DFT results

Within OFR2, Pd2MnSn [Fm-3m, No. 225] is found to have a net moment of 1.05 μB/atom. In the lab, it shows a saturation moment per atom of 1.058 μB (saturation magnetisation).
CsCl-type CsI was studied in HSE06, where its theoretical least direct gap equals 4.81 eV. Experimentally, CsI (Pm-3m) has a band gap of 6.2 eV.
Within revTPSS, pyrite-type RhSe2 is found to have an energy of formation of -0.37 eV/atom.
MnV2O4 [Fd-3m, No. 227] was studied in rVV10, where its lattice constant a equals 8.512 Å. Measurements on it find a = 8.518 Å (cubic spinel, 298 K).
Within rev-vdW-DF2, BaV2O6·H2O [P212121, No. 19] is found to have a lattice constant a of 7.377 Å, a lattice constant b of 8.998 Å and a lattice constant c of 9.814 Å.
Within BEEF-vdW, perovskite KZnF3 [Pm-3m] is found to have a bulk modulus of 65 GPa. When KZnF3 (Pm-3m) is measured, the bulk modulus is 79.97 GPa (cubic perovskite, 295 K, adiabatic, from single-crystal elastic constants, ultrasonic pulse).
C14 ZrAl2 [P63/mmc, No. 194] was studied in r2SCAN+D3, where its energy of formation equals -0.62 eV/atom. In experiments on it, the formation enthalpy is -169 kJ/mol (give or take 0.023, at 298 K, by solution calorimetry).
C15 GdPt2 was studied in PBE, where its lattice constant a equals 7.729 Å. When it is measured, a = 7.577 Å (C15 Cu2Mg type).
PtS [P42/mmc] (on the r2SCAN structure) was studied in AFQMC, where its cohesive energy equals 4.99 eV per atom. In experiments on PtS (P42/mmc), the cohesive energy is 4.83 eV per atom.
Within revPBE+D3, TaPt3 [P21/m] is found to have an energy of formation of -0.74 eV/atom.
EuOs4Sb12 [Im-3] was studied in PBE, where its net moment equals 0.36 μB/atom. When EuOs4Sb12 (Im-3) is measured, the saturation moment per atom is 0.353 μB (filled skutterudite, single crystal, printed per Eu).
YAg2 [I4/mmm, No. 139] was studied in BLYP, where its lattice constant a equals 3.848 Å and its lattice constant c equals 9.316 Å. Experiment gives it a = 3.701, c = 9.201 Å (MoSi2 type).
delafossite CuCrO2 was studied in r2SCAN+U, where its volume equals 10.9 Å³/atom. As measured, it has a volume of 10.91 Å³/atom (diffraction).
LaAuSb2 [P4/nmm, No. 129] was studied in PBE, where its lattice constant a equals 4.495 Å and its lattice constant c equals 10.531 Å. In the lab, it shows a = 4.434, c = 10.472 Å (tetragonal ZrCuSi2 type, powder XRD).
Within r2SCAN0, rock-salt NaF [Fm-3m] is found to have a static permittivity of 4.6. When NaF (Fm-3m) is measured, the static permittivity is 4.9 (NaCl type).
rhombohedral Bi2Se3 was studied in r2SCAN, Reuss's bound, as under hydrostatic pressure, where its bulk modulus equals 17 GPa. As measured, it has a bulk modulus of 32.9 GPa (powder, equation-of-state fit).
orthorhombic GeSe (on the r2SCAN+rVV10 structure) was studied in r2SCANh, where its theoretical band gap equals 1.48 eV. Experimentally, it has a band gap of 1.08 eV (powder, optical reflectance).
alpha-Ti [P63/mmc] was studied in HSE06, where its bulk modulus equals 127 GPa. Measurements on Ti (P63/mmc) find a bulk modulus of 106 GPa (298 K).
Within r2SCAN+D3, Rb2CuVS4 [Fddd, No. 70] is found to have a lattice constant a of 5.403 Å, a lattice constant b of 13.220 Å and a lattice constant c of 23.167 Å. Experimentally, it has a = 5.448, b = 13.31, c = 23.431 Å (293 K, diffraction, on the paper's own axes).
Within vdW-DF2, CaB4O7 [P21/c] is found to have a volume of 10.4 Å³/atom.
β-LiGaO2 was studied in PBEsol, where its lattice constant a equals 5.398 Å, its lattice constant b equals 6.365 Å and its lattice constant c equals 5.014 Å. In experiments on LiGaO2 (Pna21), a = 5.406, c = 5.013 Å (on the paper's own axes).
chalcopyrite ZnGeAs2 [I-42d, No. 122] (on the r2SCAN structure) was studied in G₀W₀@PBE, where its theoretical least direct gap equals 0.72 eV. As measured, it has a band gap of 1.16 eV (chalcopyrite).
Within LAK, fluorite CdF2 [Fm-3m, No. 225] (remark: without LO-TO splitting) is found to have a top optical phonon of 313 cm-1. As measured, CdF2 (Fm-3m) has a highest zone-centre phonon of 315 cm⁻¹ (300 K, Raman scattering).
CdCl2-type NiCl2 [R-3m] was studied in PBE, where its volume equals 23.5 Å³/atom. As measured, it has a volume of 20.31 Å³/atom (diffraction).